First-principles data

## BaSnO2 in P21/c
HSE06@PBE results
calculated band gap: 2.2 eV

## B20 PtAl in P213
PW91 results
calculated band gap: 0.0 eV
lab value: band gap = 0 eV (a metal, no gap)

## Li2AsPSe4 in Cm
r2SCAN results
calculated band gap: 0.3 eV

## 4H-SnS2 in P63mc, isolated sheet, 3 layers thick
PBE+D3(BJ) results
calculated band gap: 1.3 eV
lab value: bulk SnS2 (4-layer polytype, P63mc): band gap = 2.22 eV (optical absorption)